Zr2InN3 [Immm] by MACE-MPA-0 (machine-learned potential) -> K0 199 GPa
Cd6S3TeSe2 [P31m] by LDA (remark: doubtful: it includes the strain energy of another functional's geometry) -> formation energy from the elements -0.52 eV atom⁻¹
orthorhombic WTe2, sheet, 2 layers by PBE -> near-Fermi-level density of states (DOS, window half-width ≈ 0.2 eV) 0.189 states/eV per atom
Sb2STe2 [R3m] by SevenNet-l3i5+D3(BJ) (machine-learned potential) -> volume 28.1 Å3/atom
BiSbSe2I2 [P21/m], sheet, 2 layers by PBE+D4 -> VBM depth below vacuum 5.69 eV
Bi2Sb4Se3Te6 [C2/m] by PET-OMat-S+D3(BJ) (machine-learned potential) -> K0 28 GPa
SiP2 [Pbam], sheet, 1 layer by PET-OMat-S+D3(BJ) (machine-learned potential) -> energy of cleavage 0.37 J/m2
ordered GaP0.5As0.5 [P3m1], (11-20) facet, 7.8 Å film by PBE+D4 -> E_vac − E_CBM 3.69 eV
zinc-blende CdS [F-43m], (1 1 0) facet, 6.2 Å film by LDA -> E_vac − E_CBM 4.47 eV [experiment: CdS (P63mc): electron affinity = 4.5 eV]
HfNb2CN2 [P-3m1], (10-10) facet, 8.2 Å film by PBEsol -> near-Fermi-level density of states (DOS, window half-width ≈ 0.2 eV) 0.399 states/eV per atom
Sr4PdPb [Pmn21], (1 0 0) facet, 10.7 Å film by PBE -> work function φ 2.59 eV
Si-III, neutral O interstitial defect, 32-atom cell, from the pure elements by rSCAN (remark: doubtful: it includes the strain energy of another functional's geometry) -> formation energy -3.13 eV
orthorhombic BaSi2, N dopant on a Si site (site 3 of 3), 1 in 16 by HSE06 (remark: doubtful) -> net spin magnetization integrated over the cell 0.000 Bohr magnetons, largest local magnetic moment (spin contribution) 0.000 Bohr magnetons
PbCrO4 [Cmmm], (0 1 0) facet, 10.1 Å film by MACE-MPA-0 (machine-learned potential) -> surface energy σ 0.55 J/m2
Ba2SrSn3O9 [P4/mmm], Ga dopant on a Sn site (site 1 of 2), 1 in 6 by PBEsol (remark: doubtful: the moment doesn't fit the electron count, so bands are partly filled on this k-mesh) -> net spin magnetization integrated over the cell 0.809 Bohr magnetons, largest local magnetic moment (spin contribution) 0.115 Bohr magnetons
Co, (111) film, about 14 Å thick, with Rh for the outermost Co by LDA (VWN) -> magnetization M 1.29 μB/atom
wurtzite AlN, neutral Al interstitial, 36-atom cell by PBE+D3 -> net spin magnetization integrated over the cell 0.926 Bohr magnetons, largest local magnetic moment (spin contribution) 0.305 Bohr magnetons
SbTaO4 [Pnna] by HSE06 (remark: doubtful: the step to a band edge, which was taken from another method's bands, may not hold here) -> calculated Eg 4.12 eV [experiment: SbTaO4 (Pna21): band gap = 3.7 eV (powder, diffuse reflectance)]
Sn3S2Se4 [C2/m] by PET-OMat-S (machine-learned potential) (remark: doubtful: it includes the strain energy of another functional's geometry) -> formation energy from the elements -0.34 eV atom⁻¹
CsICl2 [R-3m], (11-20) facet, 6.0 Å film by PBE+D3 -> E_vac − E_CBM 3.64 eV
α-quartz GeO2 [P3221], (0001) facet, 11.4 Å film by PBEsol -> surface energy σ 0.59 J/m2
TaVO5 [Pnma], W dopant on a vanadium site, 1 in 4 by PBEsol (remark: doubtful) -> net spin magnetization integrated over the cell 0.493 Bohr magnetons, largest local magnetic moment (spin contribution) 0.153 Bohr magnetons
Zn2SnSiO6 [R3], Ga substituting for Zn (6-fold site), 1 in 8 by PBE -> substitution energy E_sub 0.66 eV
CuZnO2 [P-4m2] by HSEsol -> largest local magnetic moment (spin contribution) 0.636 Bohr magnetons